Crystal, Symmetry, System, Method, Remark, Result, measured
tetragonal Pt2Si, "I4/mmm, #139", uniaxial [110] strain of +1%, r²SCAN, -, calculated band gap 0.00 eV, -
tetragonal Al3ZnPt4Ce2, "P-4m2, #115", -, GGA-PBEsol, -, ρ 10.94 g/cm³; average nearest-neighbour interatomic distance 2.621 angstrom; length of lattice vector a 4.118 angstrom; unit-cell edge length c 10.81 angstrom; mean radius of the first coordination shell around the aluminum site 2.510 angstrom, -
Hf2ZrVSe8, C2/m, -, BEEF-vdW, -, magnetization M 0.10 μB/atom, -
tetragonal Ga3Co4Mg, "P4/mmm, #123", -, r²SCAN, -, volume 11.8 Å^3/atom, -
triclinic SnHgAg2S2Se2, "P1, #1", "50% unlike-species pairs, P1 ordering", r²SCAN, -, volume 26.5 Å^3/atom, -
orthorhombic Pd2Nb, "Immm, #71", (001) in-plane biaxial strain of -1.2%, HSE, -, density of states within about 0.2 eV of the Fermi energy 0.477 states/eV per atom; average electron speed at the Fermi level 6.926 10⁵ m/s; E(ε) − E(0) 5.238 meV per atom; average of the two in-plane principal stresses (tension taken as positive) -4.592 GPa, -
hcp Ni, "P63/mmc, #194", uniaxial [0001] strain of -1.5%, r2SCAN-L, -, density of states within about 0.2 eV of the Fermi energy 2.011 states/eV per atom; average electron speed at the Fermi level 2.122 10⁵ m/s; spin polarization near EF -83.92 %; maximum local spin moment 0.673 μ_B; E(ε) − E(0) 2.814 meV per atom; longitudinal stress in uniaxial tension (+) or compression (−) -3.756 GPa, "unstrained Ni (Fm-3m): ordered moment = 0.62 μB (for Ni, neutron scattering)"
Sc3Ir2Ag3, P-62m, -, GGA-PBEsol, -, bulk elastic modulus 120 GPa, -
orthorhombic GeH3Br, "Cmc21, #36", -, GLLB-SC, doubtful, hole eff. mass (directional harmonic avg.) 1.576 m_0, -
orthorhombic AuCu5Co4Hf6, "Amm2, #38", at 4 GPa, r²SCAN, -, density of states within about 0.4 eV of the Fermi energy 0.673 states/eV per atom, -
tetragonal Ni2PdCo3Fe6, "P4/mmm, #123", -, GGA-PBEsol, -, enthalpy of formation 0.02 eV atom⁻¹, -
CrCu3, Pm-3m, -, PET-OMat-S (machine-learned potential), not the ground state; without LO-TO splitting, highest Γ-point phonon frequency 256 cm-1, -
Cd3Mg5S4Se4, P3m1, -, GGA-PBEsol, -, CBM effective mass 0.18 m_0, -
monoclinic C20H12F2N4O4, "C2/c, #15", (100) in-plane biaxial strain of +1%, HSE06+D3(BJ), doubtful, hole eff. mass (directional harmonic avg.) 5.538 m_0, -
ZnTiF6, Fm-3m, at 8 GPa, AM05, -, volume 13.7 Å^3/atom, -
Ti3Ni4Ge2Si2, Immm, -, AM05, -, density of states within about 0.4 eV of the Fermi energy 0.566 states/eV per atom, -